DFT results

When SnPbHgO2Cl2 (space group Cm, no. 8) is calculated with r2SCAN meta-GGA (remark: without LO-TO splitting), the maximum zone-center phonon frequency (no LO-TO splitting) is 525 cm⁻¹.
When Na2PbGeCl6 (space group R3, no. 146) is calculated with DFT (PBEsol), the hole effective mass (harmonic mean over directions) is 0.670 m₀, the G_Hill is 6.13 GPa, the E_VRH is 16.54 GPa, the single-crystal elastic constant C11 is 24.74 GPa and the single-crystal elastic constant C12 is 15.54 GPa.
We ran rVV10 on Zr3Se2SH3Cl3 (space group Cm, no. 8) and found that its cell volume per atom is 18.1 Å³ per atom.
When Zr6PtAg (space group Pm-3, no. 200) is calculated with DFT (PBEsol), the DOS within ~0.2 eV of E_F is 1.180 states/eV per atom.
We ran HSE06 hybrid DFT on TaNbN2 (space group Amm2) and found that its computed band gap is 0.00 eV.
When Sc2ZrAuCu2Al3 (space group Amm2, no. 38) is calculated with r2SCAN meta-GGA, the cell volume per atom is 17.3 Å³ per atom.
We ran HSE06 hybrid DFT on ZrV3P2 (space group I4mm, no. 107) and found that its single-crystal elastic constant C33 is 362.7 GPa, its single-crystal elastic constant C44 is 107.4 GPa and its isotropic Poisson ratio (VRH) is 0.317.
When MgMoO4 (space group C2/c) is calculated with r2SCAN+D3(BJ)-ATM, the cell volume per atom is 11.2 Å³ per atom. When MgMoO4 (C2/m) is measured, the volume is 13.23 Å³/atom (293 K, diffraction).
When IrRuGe (space group P-62m, no. 189) is calculated with TM, the formation energy is -0.06 eV per atom.
When RbCsIn2Se4 (space group P-6m2, no. 187) is calculated with DD-PBE0, the computed smallest valence-to-conduction band gap at the same k-point is 2.229 eV.
When ScNiCuZn (space group F-43m) is calculated with DFT (PBEsol), the isotropic Poisson ratio (VRH) is 0.357, the polycrystalline longitudinal elastic wave velocity v_l is 5.047 km/s, the aggregate shear-wave velocity V_S is 2.383 km/s and the Debye temperature from elastic constants is 334.0 K.
We ran HSE06 hybrid DFT on Zn3S2Te (space group I-4m2, no. 119) ((001) in-plane biaxial strain of +2.4%) and found that its computed smallest valence-to-conduction band gap at the same k-point is 2.191 eV, its strain energy is 6.016 meV atom⁻¹ and its direction-averaged in-plane stress σ_ip (positive for tension) is 1.825 GPa.
We ran MS-B86bl on MgPd5Te (space group P4/mmm, no. 123) and found that its formation energy is -0.50 eV per atom.
When Ti2Mo2S5Te3 (space group P3m1) is calculated with HSE12s, the DOS within ~0.4 eV of E_F is 0.217 states/eV per atom.
We ran DFT (PBEsol) on ZnCdGe2As4 (space group I-4) (remark: without LO-TO splitting) and found that its maximum zone-center phonon frequency (no LO-TO splitting) is 264 cm⁻¹.
When YInSe3 (space group P3m1, no. 156) is calculated with r2SCAN+D3(BJ), the cell volume per atom is 28.8 Å³ per atom.
When MgPb3SnS5 (space group R3m, no. 160) (-2.4% [0001] uniaxial strain) is calculated with r2SCAN meta-GGA, the cell volume per atom is 24.2 Å³ per atom.
When LiCdInSe3 (space group Cm, no. 8) ((001) in-plane biaxial strain of +2.4%) is calculated with DFT-LDA, the cell volume per atom is 26.0 Å³ per atom.
We ran r2SCAN meta-GGA on Ta2NbIr (space group Ama2, no. 40) and found that its formation energy is -0.52 eV per atom.
We ran r2SCAN+D3(BJ) on In4BiSb3S4 (space group P1, no. 1) and found that its average distance from Bi to its 3 nearest neighbors is 2.920 Å.
We ran rev-vdW-DF2 on GaS (space group R3m) and found that its cell volume per atom is 21.7 Å³ per atom. In the lab, GaS (P63/mmc) shows a volume of 21.57 Å³/atom (diffraction).
We ran HSE06 hybrid DFT on LaMgAg2In2 (space group P-3m1, no. 164) and found that its cell volume per atom is 24.1 Å³ per atom.
When CsSnCl3 (space group I4/mcm) is calculated with MACE-MPA-0 (machine-learned potential), the lowest optical-branch frequency at the BZ center (negative for an imaginary mode) is -70.04 cm⁻¹.
We ran DFT-LDA on CsRb2MgBr5 (space group Immm, no. 71) ((100) in-plane biaxial strain of -0.75%) and found that its cell volume per atom is 34.1 Å³ per atom.